## TiPdAu (space group I4mm), -1.5% biaxial strain in the (110) plane, other dimensions held
HSEsol results
calculated bandgap energy: 0.00 eV

## rhombohedral Ti$_3$S$_3$Se$_2$Te (space group R3, No. 146), +3.6% uniaxial strain along [0001], other dimensions held
r²SCAN+D3(BJ) results
calculated bandgap energy: 0.00 eV

## orthorhombic ordered CsK$_{1.5}$Na$_{0.5}$H$_2$Br (space group Amm2, No. 38)
DFT (LDA) results
remark: doubtful
directionally averaged hole effective mass (harmonic mean): 1.766 mₑ

## tetragonal CaAg$_4$Zn$_2$ (space group I4/mmm, No. 139)
WC results
N(E) within ~0.2 eV of E$_F$: 0.353 states/eV per atom

## Ca3P2O8 (space group C2/m)
DFT-r2SCAN results
remark: without LO-TO splitting
highest phonon wavenumber at q = 0 (without LO–TO splitting): 1097 cm⁻¹
expt.: Ca3P2O8 (R-3m): highest zone-centre phonon 1095 cm⁻¹ (powder, Raman)

## PbBi2SnO6 (space group R3)
DFT-HSE06 results
softest optical mode frequency at q = 0 (negative if unstable): 66.76 cm⁻¹

## orthorhombic MgAg$_2$SiS$_4$ (space group Pmn2$_1$, No. 31)
AM05 results
average electron effective mass: 0.22 mₑ

## tetragonal Ti$_2$WIn (space group P4/mmm, No. 123), +1% uniaxial strain along [110]
PET-OMat-S (machine-learned potential) results
remark: without LO-TO splitting
highest phonon wavenumber at q = 0 (without LO–TO splitting): 284 cm⁻¹

## monoclinic ordered Cd$_{0.25}$Hg$_{0.5}$Zn$_{0.25}$S (space group Cm, No. 8), -1.5% uniaxial strain along [100]
DFT-r2SCAN results
cell volume per atom: 24.0 Å3/atom

## orthorhombic Ag$_2$ScF$_5$ (space group Immm, No. 71)
DFT (LDA) results
cell volume per atom: 13.4 Å3/atom

## orthorhombic Ti$_3$GaC (space group Cmcm, No. 63), -1.6% uniaxial strain along [001]
DFT-PBEsol results
N(E) within ~0.2 eV of E$_F$: 0.683 states/eV per atom
strain energy per atom: 3.404 meV atom⁻¹
uniaxial stress (+ tensile, − compressive): -5.021 GPa

## cubic MgO$_2$ (space group Pa$\bar{3}$, No. 205), -4.5% biaxial strain in the (001) plane
DFT-PBEsol results
cell volume per atom: 8.9 Å3/atom